Simulation summary

| Compound | Space group | System | Method | Remark | Computed bandgap energy [eV] | measured |
|---|---|---|---|---|---|---|
| monoclinic In2Ga2N2AsSb | C2, #5 | - | mTASK | doubtful: the gap is so narrow that the bands may be crossed or inverted | 0.1 | - |
| orthorhombic Ru2CoAl3 intermetallic | Cmmm, #65 | - | BEEF-vdW | - | 0.0 | - |
| monoclinic ordered Sr0.75Ca0.25NiO2 | Pm, #6 | - | HSE | - | 2.4 | - |
| monoclinic zinc molybdenum oxide Zn2MoO4 | C2/c, #15 | - | BLYP | - | 1.0 | - |
| tetragonal scandium palladium germanide Sc5PdGe4 | P4/mmm, #123 | - | HSE | - | 0.0 | - |
| tetragonal Ti2WCN2 | I4mm, #107 | P = 8 GPa | HSE | - | 0.0 | - |
| rhombohedral magnesium titanium fluoride MgTiF6 | R-3, #148 | - | HISS | - | 8.0 | - |
| monoclinic BaSeP2O8 | C2/m, #12 | under biaxial strain of -4.5% in the (001) plane, other dimensions fixed | HSE | - | 4.2 | - |
| hexagonal CeCuCd intermetallic | P-62m, #189 | - | rMS-RPBEl | - | 0.0 | - |
| MgHfPtZn | P42/mmc | - | LDA (VWN) | - | 0.0 | - |
| hexagonal hafnium chromium nitride Hf2CrN | P63/mmc, #194 | - | GGA-PBEsol | not the ground state | 0.0 | - |
| β-AgAlO2 | - | - | GGA-PBEsol | - | 0.7 | optical gap = 2.95 eV (at an unstated temperature, on a powder) |
| rhombohedral Ag5PdAl9 intermetallic | R3, #146 | +2.4% isotropic strain within the (10-10) plane | r²SCAN | - | 0.0 | - |
| CTe2 | P42/mnm | at 2 GPa | HSE | - | 0.4 | - |
| orthorhombic gallium aluminum nitride GaAl2N3 | Imm2, #44 | - | B3LYP | - | 5.1 | GaAl2N3 (alloy, P63mc): band gap = 4.87 eV (film, optical transmittance and reflectance) |
| trigonal ordered Hf0.2Zr0.8SeTe | P3m1, #156 | +3% strain applied along the [1-100] axis | LDA | - | 0.0 | - |